1. tetragonal scheelite BiVO4: DFT-PBEsol mean atomic volume 13 Å³ per atom [measured: BiVO4 (Pbcn): volume = 13.44 Å³/atom (diffraction)]
2. TaMoRh8 in Cmmm: r2SCAN+rVV10 mean atomic volume 14 Å³ per atom
3. MnCu3Fe6Al6 in C2: MACE-MPA-0 (machine-learned potential) mean atomic volume 12 Å³ per atom
4. Ti8Pb3SiN4 in R-3m: HISS mean atomic volume 14 Å³ per atom
5. TiIr5 in Cmmm: r2SCAN+SOC mean atomic volume 14 Å³ per atom
6. BaSrTiS4 in I4mm: DFT-HSE06 mean atomic volume 24 Å³ per atom
7. K2MgH4 in I4/mmm: SevenNet-l3i5 (machine-learned potential) mean atomic volume 16 Å³ per atom [measured: volume = 15.82 Å³/atom (diffraction)]
8. TiVAl2 in I4/mmm: DFT-r2SCAN mean atomic volume 15 Å³ per atom
9. In5GeSeS3 in Cm: DFT-r2SCAN mean atomic volume 23 Å³ per atom
10. HfMnIrRh in F-43m: DFT-PBEsol mean atomic volume 15 Å³ per atom
11. Fe4Se3S3 in R32: SevenNet-0 (machine-learned potential) mean atomic volume 15 Å³ per atom
12. YLu5Al2N2 in I4/mmm: DFT-PBEsol mean atomic volume 20 Å³ per atom